At the HSE06 level, LaPdCuZn (R3m) shows an elastic Debye temperature θD of 235.4 K.
At the GFN1-xTB (tight binding) level, In5NP3As (Imm2) shows an elastic Debye temperature θD of 231.3 K.
According to vdW-DF2, TaRh2Zn (P4/mmm) has an elastic Debye temperature θD of 240.3 K.
According to r2SCAN, MoP (P-6m2) has an elastic Debye temperature θD of 607.1 K. Experiment gives MoP (P-6m2) a Debye temperature of 573 K (hexagonal WC-type, single crystal, calorimetric, specific heat).